Simulation summary

r²SCAN predicts that Hf₄MnRu₅ (space group P4/mmm, No. 123) has a log moment slope with log volume of 0.68 and a hydrostatic bulk modulus of 201 GPa.
r²SCAN gives CoIr₂ (space group C2/m, No. 12) a log moment slope with log volume of 1.02 and a hydrostatic bulk modulus of 304 GPa.
r²SCAN gives CePtAl (space group Pnma) a log moment slope with log volume of 0.38 and a hydrostatic bulk modulus of 99.4 GPa.
r²SCAN predicts that Mn₂Pd₅Sc (space group I4/mmm, No. 139) has a log moment slope with log volume of 0.38 and a hydrostatic bulk modulus of 148 GPa.
r²SCAN predicts that Ag₂AsS₄Sr (space group I222, No. 23) has a log moment slope with log volume of 1.01 and a hydrostatic bulk modulus of 41.5 GPa.
r²SCAN gives CrMnRhSi (space group F-43m, No. 216) a log moment slope with log volume of 1.79 and a hydrostatic bulk modulus of 157 GPa.
r²SCAN gives Se₂SnV (space group P-6m2, No. 187) a log moment slope with log volume of 2.28 and a hydrostatic bulk modulus of 52.4 GPa.
r²SCAN predicts that Hf₂PSc (space group Cmcm, No. 63) has a log moment slope with log volume of 1.58 and a hydrostatic bulk modulus of 117 GPa.
In experiments on CaN2 (I4/mmm), the bulk modulus is 89 GPa (298 K, synchrotron powder XRD in a diamond-anvil cell). r²SCAN gives calcium diazenide (CaN₂) (space group I4/mmm, No. 139) a log moment slope with log volume of 0.72 and a hydrostatic bulk modulus of 82.1 GPa.
r²SCAN predicts that Co₃CrNb₂ (space group R-3m, No. 166) has a log moment slope with log volume of 3.95 and a hydrostatic bulk modulus of 167 GPa.
r²SCAN gives Ni₉Se₈ (space group Fm-3m, No. 225) a log moment slope with log volume of 0.38 and a hydrostatic bulk modulus of 89.8 GPa.
r²SCAN predicts that MnRh4Ga5 (space group P4/mmm) has a log moment slope with log volume of 1.48 and a hydrostatic bulk modulus of 168 GPa.
r²SCAN gives TiMnCo2Pt2Al2 (space group P-4m2) a log moment slope with log volume of 0.63 and a hydrostatic bulk modulus of 181 GPa.
r²SCAN+U gives CoFe₄Mo₅O₃₀Sr₁₀ (space group P1, No. 1) a log moment slope with log volume of -1.04 and a hydrostatic bulk modulus of 139 GPa.
r²SCAN gives Co₂TaY₂ (space group Immm, No. 71) a log moment slope with log volume of 6.97 and a hydrostatic bulk modulus of 96.6 GPa.
r²SCAN predicts that Al₂Mn (space group Cmcm, No. 63) has a log moment slope with log volume of 1.30 and a hydrostatic bulk modulus of 101 GPa.
r²SCAN predicts that Ca2MnPd3Ge4 (space group P-4m2) has a log moment slope with log volume of 0.56 and a hydrostatic bulk modulus of 89.6 GPa.
r²SCAN gives ZnP3O9 (space group Cc) a log moment slope with log volume of 0.09 and a hydrostatic bulk modulus of 39.8 GPa.
r²SCAN predicts that Al₅Fe (space group Pmma, No. 51) has a log moment slope with log volume of 5.30 and a hydrostatic bulk modulus of 77.7 GPa.
r²SCAN gives Cr₅Si (space group Cmmm, No. 65) a log moment slope with log volume of 3.21 and a hydrostatic bulk modulus of 94.3 GPa.
r²SCAN gives Fe₄GaSc (space group F-43m, No. 216) a log moment slope with log volume of 1.21 and a hydrostatic bulk modulus of 103 GPa.
r²SCAN predicts that Ti6MnBi2 (space group P-62m) has a log moment slope with log volume of 3.50 and a hydrostatic bulk modulus of 94.3 GPa.
r²SCAN predicts that CGaLa₄ (space group Cmc2₁, No. 36) has a log moment slope with log volume of 4.98 and a hydrostatic bulk modulus of 37.8 GPa.
r²SCAN gives Co₂MoZn (space group P4/mmm, No. 123) a log moment slope with log volume of 1.63 and a hydrostatic bulk modulus of 166 GPa.
r²SCAN gives La₂OSn₂Y₂ (space group I4/mmm, No. 139) a log moment slope with log volume of 0.49 and a hydrostatic bulk modulus of 69.3 GPa.
r²SCAN gives Cr₅Ge₂V (space group P-4m2, No. 115) a log moment slope with log volume of 12.7 and a hydrostatic bulk modulus of 219 GPa.
r²SCAN predicts that ZrTi4Se8 (space group R-3m) has a log moment slope with log volume of 5.09 and a hydrostatic bulk modulus of 55.5 GPa.
r²SCAN predicts that MnNb₂W (space group P4/mmm, No. 123) has a log moment slope with log volume of 2.69 and a hydrostatic bulk modulus of 158 GPa.
r²SCAN+U predicts that CuIrNi₂O₆ (space group R3, No. 146) has a log moment slope with log volume of 0.60 and a hydrostatic bulk modulus of 185 GPa.
r²SCAN predicts that Cu₅Ni₂Pt (space group I4/mmm, No. 139) has a log moment slope with log volume of 2.79 and a hydrostatic bulk modulus of 191 GPa.
r²SCAN predicts that Co₂Ga₄Mn (space group P4/mmm, No. 123) has a log moment slope with log volume of 2.25 and a hydrostatic bulk modulus of 108 GPa.
r²SCAN gives Mo₃Ti₄V₄ (space group C2/m, No. 12) a log moment slope with log volume of 6.96 and a hydrostatic bulk modulus of 148 GPa.